Simulation summary

According to LDA, a neutral O interstitial (Oᵢ) in rock-salt sodium chloride (Fm3̄m, cubic) (calculated in a cell of 32 atoms) has a theoretical widest gap near the Fermi level of 3.263 eV and a theoretical gap between filled and empty levels of 3.263 eV. Experiment gives undoped NaCl (Fm-3m) a band gap of 9.0 eV (approximate value).

At the r2SCAN level, ordered Hf₀.₅Zr₀.₅O₂ (P2₁, monoclinic) shows a theoretical widest gap near the Fermi level of 4.222 eV and a theoretical gap between filled and empty levels of 4.222 eV.

According to SCAN, a neutral Cr interstitial in CrF3 (R-3c) (32-atom cell) has a theoretical widest gap near the Fermi level of 0.927 eV and a theoretical gap between filled and empty levels of 0.000 eV.

At the PBE+D3 level, CdZnSnO4 (Pmma) shows a theoretical widest gap near the Fermi level of 0.267 eV and a theoretical gap between filled and empty levels of 0.267 eV.

At the PBE0 level, AgInTe2 (I-42d) shows a theoretical widest gap near the Fermi level of 1.677 eV and a theoretical gap between filled and empty levels of 1.677 eV. Measurements on it find a band gap of 1.03 eV.

At the PBE level, ordered Ga₀.₅Al₀.₅Sb (P4̄m2, tetragonal) shows a theoretical widest gap near the Fermi level of 0.345 eV and a theoretical gap between filled and empty levels of 0.345 eV.

At the HSE06 level, a neutral Sn vacancy (V_{Sn}) in S₇Sn₃TeTi (R3m, rhombohedral) (calculated in a cell of 24 atoms) shows a theoretical widest gap near the Fermi level of 0.381 eV and a theoretical gap between filled and empty levels of 0.000 eV.

According to rev-vdW-DF2, a neutral Li interstitial (Liᵢ) in ordered Hf₀.₅Zr₀.₅Ge₀.₅Sn₀.₅O₄ (I4̄, tetragonal) (calculated in a cell of 24 atoms) has a theoretical widest gap near the Fermi level of 2.944 eV and a theoretical gap between filled and empty levels of 0.000 eV.

At the r2SCAN0 level, Al11GeH36 (C2/m) shows a theoretical widest gap near the Fermi level of 2.817 eV and a theoretical gap between filled and empty levels of 0.000 eV.

According to r2SCAN, ordered ScIn₀.₅Ga₀.₅O₃ (R3, rhombohedral) has a theoretical widest gap near the Fermi level of 3.980 eV and a theoretical gap between filled and empty levels of 3.980 eV.

According to HSE06@PBE, N₈Si₃Zr₃ (R3, rhombohedral) has a theoretical widest gap near the Fermi level of 3.858 eV and a theoretical gap between filled and empty levels of 3.858 eV.

At the B3LYP level, neutral antisite Sn on the Ge sublattice (Sn_{Ge}) (site 2 of 6) in Ge₃Si₂Sn (P3m1, trigonal) (calculated in a cell of 48 atoms) shows a theoretical widest gap near the Fermi level of 0.283 eV and a theoretical gap between filled and empty levels of 0.283 eV.